Simulation summary

TaWMo2S8 (space group Pmm2, No. 25), +3.6% uniaxial strain along [100] by r²SCAN -> electronic density of states near the Fermi level (within about 0.4 eV) 0.211 states/eV per atom
CsCl-type NiAl by GGA-PBE -> c44 117.2 GPa, ν (Hill average) 0.304, polycrystalline longitudinal sound velocity 6.585 km s⁻¹, transverse sound velocity v_t of the polycrystalline aggregate 3.494 km s⁻¹, Debye temperature from elastic constants 506.2 K [experiment: C44 116 GPa, Poisson's ratio 0.31 (CsCl type (B2))]
B4AlP4As (space group Imm2, No. 44) by GFN1-xTB (tight binding) (remark: without LO-TO splitting) -> highest-frequency Γ mode without LO–TO splitting 730 cm⁻¹
CsAuAgCl3 (space group Ama2), +1.2% biaxial strain in the (001) plane by MACE-MPA-0 (machine-learned potential) -> strain energy per atom 0.476 meV/atom, average in-plane stress (tensile positive) 0.177 GPa
Sn3GeSi2 (space group P3m1) by HSE03 -> theoretical E_g 0.32 eV
TiMo3S8 (space group P-6m2) by GFN1-xTB (tight binding) (remark: doubtful: it relaxed to a cell whose proportions differ from the given one's by over 8%) -> volume 17.8 Å³ per atom
TaSi4C5 (space group R3m, No. 160) by PW91 -> electronic density of states near the Fermi level (within about 0.2 eV) 0.242 states/eV per atom
ordered In0.5Al0.5P0.5As0.5 (space group P3m1, No. 156), on the lattice of InGaPAs by DFT-LDA (remark: without LO-TO splitting) -> highest-frequency Γ mode without LO–TO splitting 414 cm⁻¹
TiO2 (space group P3_221, No. 154), -0.8% uniaxial strain along [1-100] by GLLB-SC (remark: doubtful) -> hole effective mass m_h* harmonically averaged over directions 2.169 mₑ [experiment: unstrained TiO2 (anatase, I41/amd): hole mass 0.8 m_e]
ordered In0.75Al0.25Sb (space group Cm, No. 8), +3% biaxial strain in the (010) plane, other dimensions held by r²SCAN -> strain energy per atom 19.50 meV/atom, average in-plane stress (tensile positive) 2.848 GPa
ordered PbHf0.5Ti0.5O3 (space group Fm-3m, No. 225) by MACE-MPA-0 (machine-learned potential) -> bulk modulus B_0 173 GPa
SnPbSi6 (space group P-42m, No. 111) by r²SCAN -> theoretical E_g 0.00 eV